Ti3B4 (space group Immm), axes a < b < c
functional: DFT (r2SCAN)
lattice parameter a: 3.033 Å
unit-cell parameter b: 3.256 Å
c: 13.720 Å
experiment: a = 3.259, b = 13.73, c = 3.032 Å (powder X-ray diffraction, on the paper's own axes)

sphalerite-type Al₀.₆₇Sc₀.₃₃N with Si occupying 6.25% of the cation sublattice and compensating vacancies occupying 2.08% of it, zero external stress, random alloy modelled by one Al₂₈Sc₁₆Si₃N₄₈ SQS
functional: DFT (LDA)
remark: not checked against measurements
lattice parameter a: 4.488 Å

Sc₅Si₃ (space group No. 193)
functional: DFT (r2SCAN)
lattice parameter a: 7.888 Å
c: 5.834 Å
experiment: a = 7.861, c = 5.812 Å (cell quoted from ICSD entry 23932)

Pca2₁ HfO₂ with 6.25% La on cation sites, compensated by vacancies on 1.56% of O sites, (111) thin film under -3% biaxial strain, one quasirandom Hf₃₀La₂O₆₃ supercell
functional: DFT (r2SCAN)
remark: not checked against measurements
lattice parameter a: 5.216 Å
b-axis lattice parameter: 5.018 Å
lattice parameter c: 5.084 Å

rutile TiO₂ codoped with 2 Sc_Ti and 1 Mo_Ti per 8 f.u., most stable arrangement identified, unstressed, Imm2 (No. 44), ideal rutile frame with a ≤ b
functional: DFT (LDA)
remark: not checked against measurements
lattice parameter a: 4.625 Å
unit cell parameter b: 4.625 Å
c: 3.000 Å
unit-cell volume per formula unit (V/Z): 32.07 Å3
largest absolute difference between a cell angle and 90°: 2.2 deg

rutile TiO2 with 2 Y for Ti and 1 O vacancy in 12 formula units, lowest arrangement found, stress-free, space group P1, the ideal rutile cell's axes a ≤ b
functional: r2SCAN+rVV10
remark: not checked against measurements; the rutile cell can't hold a distortion that may lower it
lattice parameter a: 4.682 Å
unit cell parameter b: 4.687 Å
c: 3.084 Å
unit-cell volume per formula unit (V/Z): 33.75 Å3
largest absolute difference between a cell angle and 90°: 4.3 deg

wurtzite Al₀.₆₇Sc₀.₃₃N alloyed with La at 16.7% of the cation sites, (0001) thin film under 0% biaxial strain, one quasirandom Al₂₄Sc₁₆La₈N₄₈ supercell
functional: DFT (r2SCAN)
remark: not checked against measurements
lattice parameter a: 3.423 Å
lattice parameter c: 5.174 Å

rutile TiO2 with 2 Al for Ti and 1 O vacancy in 16 formula units, lowest arrangement found, (101) film at 0% biaxial strain, space group Fmm2, the ideal rutile cell's axes
functional: r2SCAN+rVV10
remark: not checked against measurements; functionals give different space groups; for one orientation of the dopants
lattice parameter a: 4.569 Å
unit cell parameter b: 4.568 Å
c: 2.941 Å
unit-cell volume per formula unit (V/Z): 30.68 Å3
largest absolute difference between a cell angle and 90°: 1.1 deg